Simulation summary

According to PBE+D3(BJ), LiOH in P4/nmm (ε_[110] = -2.4%, uniaxial) has a static relative permittivity of 7.
At the SevenNet-l3i5+D3(BJ) (machine-learned potential) level, BiSb3Te6 in R3m shows an average volume per atom of 32 Å3/atom.
According to GGA-PBEsol, In3GaAl2Sb6 in P3m1 (-0.5% biaxial strain in the (11-20) plane) has a unit-cell edge length a of 4.457 Å, a c of 21.78 Å, a volumetric mass density of 5.288 g/cc, an average nearest-neighbor distance of 2.698 Å, a min. Al–1NN distance of 2.647 Å and a longest center-to-vertex distance in the Al coordination polyhedron of 2.707 Å.
At the WC level, Sn2GdKO6 in P4/mmm shows a net spin moment of 0.7 μB per atom.
According to PBE0@PBE, CdHfBr6 in R3 has a computed smallest direct gap of 4.931 eV.
At the GGA-PBEsol level, GeTe in P6_3/mmc shows a near-Fermi-level density of states (DOS, window half-width ≈ 0.2 eV) of 0.161 states/eV per atom, an avg. Fermi velocity vF of 6.793 10⁵ m/s, a Voigt–Reuss–Hill shear modulus of 30.31 GPa, a Young's modulus (Voigt–Reuss–Hill average) of 76.58 GPa and a structural energy difference relative to the R3m form of 66.52 meV atom⁻¹. Experimentally, GeTe (R3m) has a shear modulus of 20 GPa (resonant ultrasound spectroscopy at room temperature). Experimentally, GeTe (rhombohedral, R3m) has a Young's modulus of 58.5 GPa (ceramic, 300 K, derived from ultrasonic sound velocities).
According to HSE, Ga4P3Sb in Amm2 has a computed smallest direct gap of 1.017 eV.
According to MACE-MPA-0 (machine-learned potential), PdMn5 in P-3m1 has an average volume per atom of 12 Å3/atom.